Calculated properties

Formula  Space group  Case  lab value  Functional  Remark  Result
AgCu₂SbTe₄  I4̄, No. 82  -  -  HSE06  -  total magnetic moment per atom 0.00 μB/atom
ZnSnSbAs  Cc, No. 9  -  -  r2SCAN+rVV10  -  mass per unit volume 5.67 g/cm³; energy relative to competing phases 12 meV per atom; cohesion energy 2.91 eV atom⁻¹
Mn₂FeGa₃  Cmce, No. 64  -  -  r²SCAN  -  average volume per atom 13.7 Å³/atom
Bi₃OTe₃  P6₃/m, No. 176  -  -  r2SCAN+rVV10, harmonic  -  lowest cell-doubling phonon frequency (r2SCAN, negative if imaginary) 9 1/cm; highest q = 0 phonon frequency from the analytic part of the r2SCAN dynamical matrix 399 1/cm; min ω_opt(Γ) (r2SCAN, < 0 if imaginary) 3 1/cm; avg. phonon freq. (DFT, r2SCAN) 113 1/cm; vibrational zero-point energy at the r²SCAN level 21.1 meV per atom; r2SCAN ratio of the top to the bottom of the first phonon gap (1 if gapless) 1.12
Sc3TaRu4  I4/mmm  -  -  the bands' velocities (r2SCAN, with PBEsol's spin-orbit correction)  -  intraband plasma energy at the r2SCAN level 5.67 eV
Hf₂Ag₂Au  Cmcm, No. 63  -  -  r²SCAN  the magnetic order is undecided  total magnetic moment per atom 0.27 μB/atom
Ba₂Ag₂Te₃  C2/m, No. 12  -  -  HSE06  -  computed smallest valence-to-conduction band separation at the same k-point 2.07 eV
LaMg₂Ni₉  R3̄m, No. 166  -  -  PBEsol, at 300 K with vibrations  -  PBEsol volume at 300 K including vibrational effects 13.33 Å³/atom
antiperovskite Ti₃InC  -  -  -  r²SCAN  -  phonon-limited resistivity at 300 K along the most conductive direction (r2SCAN) 43.12 μΩ·cm
sulvanite (Cu₃VS₄)  -  -  -  Boltzmann equation in r2SCAN  -  fraction of the phonon thermal conductivity carried by interband tunneling at 300 K (r2SCAN BTE) 1.21 %; max/min LTC anisotropy at 300 K (DFT-r2SCAN + BTE) 1.00; smallest principal value of the lattice thermal conductivity tensor at 300 K calculated with the r²SCAN functional 8.70 W/(m·K); mean relative phonon linewidth at 300 K (BTE, r2SCAN) 1.71 %; orientation-averaged phonon thermal conductivity at 300 K from r²SCAN Boltzmann transport calculations 8.70 W/(m·K)
MoRu₃  P6₃/mmc, No. 194  -  -  r²SCAN  -  compression modulus 321 GPa
zircon-type HfSiO₄  -  -  volume = 10.73 Å³/atom (diffraction)  r2SCAN+rVV10  -  average volume per atom 10.7 Å³/atom
Ag₂ZnSiS₄  Pc, No. 7  -  -  r2SCAN+rVV10  without LO-TO splitting  ω_max(Γ) 521 1/cm
Ti₄CN  P2₁/c, No. 14  -  -  r2SCAN+rVV10  -  total magnetic moment per atom 0.00 μB/atom
(211) Ti₄V₃Mn₅ surface  Amm2, No. 38  -  -  r²SCAN  -  surface energy γ 2.40 J/m²
NiCrO4  Cmcm  -  -  r2SCAN+DMFT at 600 K with no U on the anions, paramagnetic, at long wavelengths  -  long-wavelength refractive index from DMFT 2.46
antiperovskite Mg3AsN  Pm-3m  -  -  HSEsol  -  computed smallest valence-to-conduction band separation at the same k-point 2.28 eV; computed E_gap with SO coupling 2.21 eV; mass per unit volume 3.68 g/cm³; energy relative to competing phases -67 meV per atom
Mn₇F₁₆  R3̄, No. 148  -  -  r²SCAN  -  mass per unit volume 3.67 g/cm³; energy relative to competing phases 27 meV per atom; cohesion energy 4.45 eV atom⁻¹
(101̄1) CoGa₄ surface  R3̄m, No. 166  ISPIN = 1  -  r²SCAN  -  surface energy γ 0.64 J/m²
pilsenite (Bi₄Te₃)  -  (0001) face  -  r2SCAN+rVV10  -  surface energy γ 0.22 J/m²
Ag₃Au₂Sn  Fddd, No. 70  -  -  r²SCAN  -  shear modulus G 22 GPa; E 62 GPa
(111) TiFe₁₄Al surface  Cmmm, No. 65  -  -  r²SCAN  -  surface energy γ 2.42 J/m²
(0001) ilmenite-type ZnSnO₃ surface  -  -  -  r²SCAN  -  ionisation energy 7.06 eV
Ti₄V₃  R3̄m, No. 166  -  -  r²SCAN  -  maximum on-site magnetic moment 1.89 μ_B; net magnetization 0.00 T; magnitude of the spin polarisation P at the Fermi energy 0.00 %
Ag₂CuGeO₄  C2/m, No. 12  temperature: 300  -  Boltzmann equation in the hybrid HSE06  without scattering by spins  HSE06-BTE ⟨κ_l⟩ at 300 K 16.28 W/(m·K); lattice contribution to the thermal conductivity at 300 K, minimized over direction (Boltzmann equation, HSE06 hybrid functional) 7.43 W/(m·K); κ_L,max/κ_L,min at 300 K (HSE06, BTE) 3.01
Ti₂InN  P6₃/mmc, No. 194  -  -  r2SCAN+rVV10  -  spectral width of the hyperbolic region 0.00 eV; C* 5; lightness L* 78; color coordinate a* -3; b* component in CIE L*a*b* color space 4; lowest plasma energy ħω_p over all polarisations 3.39 eV
CaCoGe₂O₆  C2/c, No. 15  -  -  r2SCAN+U  -  mass per unit volume 4.72 g/cm³; energy relative to competing phases -1 meV per atom
NbO(PO4)  Cc  -  -  r²SCAN  -  electronic contribution to the dielectric constant from r2SCAN 3.68
(102) Cu₂MgSiTe₄ surface  I4̄2m, No. 121  -  -  r²SCAN  -  surface energy γ 0.40 J/m²
MgCuAs  Pnma  -  -  r²SCAN  -  maximum directional lattice thermal conductivity at 300 K from the Boltzmann transport equation with r2SCAN 1.25 W/(m·K)
Pd₄Cu₃Al₂  P3̄m1, No. 164  -  -  r²SCAN  -  compression modulus 172 GPa
BaBi2O6  P-31m  -  -  a model fitted to full electron-phonon transport (PBEsol, on bands fitted to HSE06's)  -  optimized power factor S²σ for electron doping (directional mean, model calibrated on full matrix elements) 2.1 μW/(cm K²)